When the (010) surface of Mg2LaPt in Cmcm (10.3 Å film) is calculated with DFT-PBEsol, the computed Eg is 0.00 eV.

We ran DFT (r2SCAN) on the (100) facet of Na₂ZnPH in P2₁/m, #11 (17.9-Å-thick slab) and found that its computed Eg is 1.45 eV.

When SrSiSO₂ in P4/mmm, #123 is calculated with hybrid DFT (HSE06), the computed Eg is 0.23 eV.

We ran hybrid DFT (HSE06) on IrRh₃P₈ in P1, #1 and found that its computed Eg is 1.00 eV.

We ran HSE06+D3 on a sheet of HgTeSe2 in C2/m (1 layer) and found that its computed Eg is 2.29 eV.

We ran hybrid DFT (HSE06) on the (11-20) surface of ScInSe2 in R-3m (9.6 Å film) and found that its computed Eg is 1.09 eV.

We ran hybrid DFT (HSE06) on the (010) facet of FePt₃Cu₂ in Cmmm, #65 (5.8-Å-thick slab) and found that its computed Eg is 0.00 eV.

We ran hybrid DFT (HSE06) on the (110) facet of La₅SnTe₄ in I4/m, #87 (14.4-Å-thick slab) and found that its computed Eg is 0.00 eV.

We ran HSE06+D3(BJ) on an ultrathin sheet of NbTe₂ in P6₃/mmc, #194 (1 ML) and found that its computed Eg is 0.00 eV. In experiments on bulk NbTe2 (C2/m), the band gap is 0 eV (a metal, no gap).

We ran hybrid DFT (HSE06) on the (100) facet of Rb₂RuCl₄Br₂ in I4/mmm, #139 (10.7-Å-thick slab) and found that its computed Eg is 1.56 eV.

When orthorhombic Bi₂S₃ is calculated with EV93, the computed Eg is 1.83 eV. When it is measured, the band gap is 1.3 eV (298 K).

We ran DFT (r2SCAN) on Hf₅Zr₃In₂Bi₂ in Imm2, #44 and found that its computed Eg is 0.00 eV.

We ran BEEF-vdW on Y₄SeS₂ in R3̄m, #166 and found that its computed Eg is 0.00 eV.

When Ti₄Mn₄Co₄SnGe₃ in P4̄3m, #215 is calculated with DFT (r2SCAN), the computed Eg is 0.29 eV.

When the (110) facet of ScPd₂Pb in Fm3̄m, #225 (7.0-Å-thick slab) is calculated with DFT-PBEsol, the computed Eg is 0.00 eV.

When O3-LiMoO₂ is calculated with HSE12s, the computed Eg is 0.00 eV.

We ran HISS on the (010) facet of CuAlSeTe in Cc, #9 (12.2-Å-thick slab) and found that its computed Eg is 2.47 eV.

When an ultrathin sheet of In₃GaTe₂Se₂ in Pm, #6 (2 monolayers) is calculated with HSE12, the computed Eg is 1.75 eV.

We ran hybrid DFT (HSE06) on the (001) surface of MoNiB2 in Pnma (4.5 Å film) and found that its computed Eg is 0.00 eV.

We ran DFT-PBEsol on NiPd3Al4Pb4 in P-43m and found that its computed Eg is 0.00 eV.

We ran rVV10 on an ultrathin sheet of SbSeCl in R3̄m, #166 (5 monolayers) and found that its computed Eg is 0.68 eV.

When Ta2NiAl3 in R-3m is calculated with hybrid DFT (HSE06), the computed Eg is 0.00 eV.

We ran BLYP on the (110) facet of La₄YCu₅ in P4/mmm, #123 (5.0-Å-thick slab) and found that its computed Eg is 0.00 eV.

When an ultrathin sheet of NiSe in R3̄m, #166 (1 ML) is calculated with r2SCAN+D3(BJ), the computed Eg is 0.00 eV.